DFT results

DFT (PBEsol) gives Mo2 Si8 Ta1 W1 (space group I4̄m2) an electronic density of states near the Fermi level (within about 0.4 eV) of 0.244 states/eV per atom. r2SCAN meta-GGA gives Cd4MnO5 (space group C2/m) a magnetization M of 0.5 μB per atom. AM05 gives L12 MnPt₃ a magnetization M of 1.0 μB per atom. Experiment gives it a saturation moment per atom of 1.03 μB (Cu3Au type, 77 K). optB88-vdW predicts that NbP (space group I41md) (remark: without LO-TO splitting) has a highest phonon wavenumber at q = 0 (without LO–TO splitting) of 382 cm^-1. In the lab, it shows a highest zone-centre phonon of 389.2 cm⁻¹ (non-centrosymmetric body-centred tetragonal (NbAs type), single crystal, 300 K, polarized micro-Raman). DFT (PBEsol) gives Al1 Ga2 In1 O6 (space group Cm) a volume per atom of 11 Å^3/atom. DFT (PBE) predicts that Ag1 F6 Rb2 Ti1 (space group Fm3̄m) has an a-axis lattice constant of 8.898 Å, a calculated density of 4.155 g/cm³ and a mean nearest-neighbor separation of 2.270 Å. DFT (PBEsol) gives 2H-BaMnO3 (space group P63/mmc) (+1.5% biaxial strain in the (0001) plane, other dimensions held) a maximum spin magnetic moment on a single atom of 2.682 μB, an E_strain of 3.701 meV atom⁻¹ and an average of the two in-plane principal stresses (tension taken as positive) of 3.082 GPa. Experimentally, unstrained BaMnO3 (P63/mmc) has an ordered moment of 1.31 μB (for Mn, 1.7 K, neutron powder diffraction). PBE+U predicts that Co9 Gd1 In4 (space group I4/mcm) has a volume per atom of 15 Å^3/atom. PET-OMat-S (machine-learned potential) predicts that Al2 As1 Bi1 (space group P3m1) has a G_VRH of 26.21 GPa, a Young's modulus E in the Hill approximation of 66.57 GPa, an elastic constant C11 of 83.25 GPa, an elastic constant C12 of 32.19 GPa, an elastic constant C13 of 26.21 GPa and an elastic constant C33 of 99.02 GPa. DFT (PBEsol) predicts that Co1 Mg1 O2 (space group P3m1) (remark: not the ground state) has a formation energy per atom of -1.6 eV atom⁻¹. DFT (PBEsol) gives Nb1 Rh1 (space group Pmma) a formation energy per atom of -0.4 eV atom⁻¹. DFT (PBE) gives Cl12 Cs4 Hf1 Pb1 (space group R3̄m) a lowest zone-center optical phonon frequency (negative if imaginary) of 18.46 cm^-1. WC gives Fe2 Ni4 Pd1 Pt1 (space group Pmmm) an electronic density of states near the Fermi level (within about 0.2 eV) of 0.801 states/eV per atom, a spin polarisation of the electronic states near the Fermi level of -61.17 % and a maximum spin magnetic moment on a single atom of 3.003 μB. DFT (PBE) predicts that Ag1 Au6 In2 Pd1 (space group P3m1) (1 GPa) has an a-axis lattice constant of 4.548 Å, a lattice parameter c of 11.43 Å, a calculated density of 13.19 g/cm³, a mean nearest-neighbor separation of 2.749 Å, a d_min(Pd–first shell) of 2.764 Å and a first-shell Pd bond distance (max.) of 3.148 Å. DFT-LDA predicts that orthorhombic K₃SbS₄ (biaxial ε_∥ = +2%, (001) plane) has a directional harmonic mean hole mass ⟨1/m_h*⟩⁻¹ of 1.826 m0. r2SCAN meta-GGA gives O3 Ru1 Ti1 (space group R3c) (5 GPa) a volume per atom of 10 Å^3/atom.